DFT results

Zn3CuS4 (P-43m), +3% axial strain in the [111] direction / v2-sregTM / calculated band gap: 0.00 eV
ZnIn2Se4 (R3m), (0001) in-plane biaxial strain of +3% / revPBE0 / calculated band gap: 1.33 eV [measured: unstrained ZnIn2Se4 (I-4): band gap = 1.82 eV]
Ga2AlPTe3 (Cm) / MS2 / calculated band gap: 0.00 eV
HfV5 (P2/m), lattice fixed to that of TiV5 / HSE12s (remark: doubtful: it relaxed to a cell whose proportions differ from the given one's by over 8%) / calculated band gap: 0.00 eV
ZrTe5 (Cmcm), ε = +1.5% along [001], all other strain components zero / LDA / calculated band gap: 0.00 eV [measured: unstrained ZrTe5 (Cmcm): band gap = 0.04 eV (255 K, ARPES)]
TaTi3P4 (C2) / LDA / calculated band gap: 0.00 eV
Be2Cd3SSe4 (I-4m2) / GW (G₀W₀@r2SCAN) / calculated band gap: 2.18 eV
TaRuW2Mo2 (I4/mmm), on the lattice of TaTiW2Mo2 / HSEsol / calculated band gap: 0.00 eV
MnIrPt6 (I4/mmm) / HSEsol / calculated band gap: 0.00 eV
GeSiC (Ima2), pressurized to 6 GPa / SOGGA / calculated band gap: 0.00 eV
Ir2CoPdSi2 (P3m1), lattice fixed to that of Ir2CoNiSi2 / HSE06 / calculated band gap: 0.00 eV
TaPd8 (I4/mmm) / PBEsol / calculated band gap: 0.00 eV
Hf4CN2 (P1), P1 order with 75% unlike pairs / HSE06 / calculated band gap: 0.00 eV
ordered Y2Se0.5Te2.5 (C2/m), (010) biaxial strain, ε∥ = +2.4%, ε⊥ = 0 / HSE06 / calculated band gap: 0.45 eV
RePd5 (Cmmm), (001) in-plane biaxial strain of +2.4% / HSE06 / calculated band gap: 0.00 eV
Ge2H4O2SSe (Pc), pressurized to 1 GPa / RS-DDH / calculated band gap: 3.93 eV
Cs2SnClBr5 (I4mm) / vdW-DF-cx / calculated band gap: 0.97 eV
TaMoN2 (Pmm2), Pmm2-type order, 33% pairs of dissimilar atoms / HSE06 / calculated band gap: 0.00 eV
ordered Mg0.75Hg0.25Se0.5Te0.5 (Amm2) / r2SCAN / calculated band gap: 1.24 eV
CN2OS2 (P212121) / r2SCAN+D3(BJ) / calculated band gap: 2.37 eV
LaPdPtGe2 (F222), atomic ordering with F222 symmetry / HSE06 / calculated band gap: 0.00 eV
SrPd4O8 (R-3m) / LDA / calculated band gap: 0.00 eV
Ti4SnS7Se3 (P3m1) / rev-vdW-DF2 / calculated band gap: 0.00 eV
CrPd3 (I4/mmm), (001) in-plane biaxial strain of -2.4% / PBEsol+DMFT / calculated band gap: 0.00 eV